{"compound": "barium magnesium silicide BaMgSi", "space_group": "P213, #198", "method": "hybrid DFT (HSE06)", "theoretical min. direct gap [eV]": 1.35}
{"compound": "Cs3LaBi2 intermetallic", "space_group": "Ibam, #72", "method": "hybrid DFT (HSE06)", "theoretical min. direct gap [eV]": 1.09}
{"compound": "cadmium manganese chromium oxide Cd2Mn3CrO8", "space_group": "R-3, #148", "method": "DFT (r2SCAN)", "theoretical min. direct gap [eV]": 1.25}
{"compound": "BrLiO2Pb2", "space_group": "Cm, #8", "method": "r²SCAN+rVV10", "theoretical min. direct gap [eV]": 2.32}
{"compound": "Au2BInSe4", "space_group": "C2/c, #15", "method": "hybrid DFT (HSE06)", "theoretical min. direct gap [eV]": 1.24}
{"compound": "Cs6AuSbTe", "space_group": "P-6", "method": "hybrid DFT (HSE06)", "theoretical min. direct gap [eV]": 0.45}
{"compound": "CuPS", "space_group": "Pnma, #62", "method": "hybrid DFT (HSE06)", "theoretical min. direct gap [eV]": 0.72, "crystal density [g/cm^3]": 3.98, "energy relative to competing phases [meV per atom]": 20}
{"compound": "thallium titanium telluride Tl4TiTe4", "space_group": "P21/c, #14", "method": "hybrid DFT (HSE06)", "theoretical min. direct gap [eV]": 2.06, "theoretical band gap including spin-orbit coupling [eV]": 1.71}
{"compound": "barium zinc fluoride Ba2ZnF6", "space_group": "I4/mmm, #139", "method": "hybrid DFT (HSE06)", "theoretical min. direct gap [eV]": 8.15, "crystal density [g/cm^3]": 5.44}
{"compound": "BrCl6Eu4F", "space_group": "Pmn21, #31", "method": "r²SCAN+rVV10", "theoretical min. direct gap [eV]": 1.21}
{"compound": "CsNO3Si2", "space_group": "Imma, #74", "method": "r²SCAN+rVV10", "theoretical min. direct gap [eV]": 4.48}
{"compound": "ClF4MnRb2", "space_group": "P4/mmm, #123", "method": "hybrid DFT (HSE06)", "theoretical min. direct gap [eV]": 4.02, "crystal density [g/cm^3]": 2.74}
{"compound": "low cristobalite (silicon(IV) oxide)", "method": "DFT-PBE", "theoretical min. direct gap [eV]": 5.51, "measured": "SiO2 (P42/mnm): optical gap 8.75 eV (single crystal, 290 K, optical absorption threshold)"}
{"compound": "cesium yttrium indium hydride Cs2YInH6", "space_group": "Fm-3m, #225", "method": "DFT (r2SCAN)", "theoretical min. direct gap [eV]": 1.51}
{"compound": "alpha-lithium aluminium oxide", "method": "PBE0", "theoretical min. direct gap [eV]": 9.33, "crystal density [g/cm^3]": 3.43, "energy relative to competing phases [meV per atom]": -82, "measured": "density 3.4 g/cm³ (α, theoretical density)"}
{"compound": "NaBaBi intermetallic", "space_group": "P-62m, #189", "method": "hybrid DFT (HSE06)", "theoretical min. direct gap [eV]": 0.90}
{"compound": "Ba3C3N3Rh", "space_group": "P63/m, #176", "method": "hybrid DFT (HSE06)", "theoretical min. direct gap [eV]": 1.54}
{"compound": "cesium thallium yttrium telluride CsTlY2Te4", "space_group": "P2/m, #10", "method": "hybrid DFT (HSE06)", "theoretical min. direct gap [eV]": 2.04}
{"compound": "BLiO3Zn", "space_group": "P1, #1", "method": "hybrid DFT (HSE06)", "theoretical min. direct gap [eV]": 5.94, "crystal density [g/cm^3]": 3.66, "energy relative to competing phases [meV per atom]": 28}
{"compound": "LiBaYSe3", "space_group": "P21/m", "method": "hybrid DFT (HSE06)", "theoretical min. direct gap [eV]": 2.24}
{"compound": "phosphoryl nitride", "space_group": "Pca21, #29", "method": "hybrid DFT (HSE06)", "theoretical min. direct gap [eV]": 6.10}
{"compound": "sodium silver arsenide Na2AgAs", "space_group": "Cmcm, #63", "method": "DFT-PBE", "theoretical min. direct gap [eV]": 0.72}
{"compound": "Lu3N2O4Ta", "space_group": "P1, #1", "method": "hybrid DFT (HSE06)", "theoretical min. direct gap [eV]": 4.39, "crystal density [g/cm^3]": 9.76}
{"compound": "Mg4ZnO5", "space_group": "C2/m", "method": "r²SCANh", "theoretical min. direct gap [eV]": 5.79, "crystal density [g/cm^3]": 4.33, "energy relative to competing phases [meV per atom]": 18}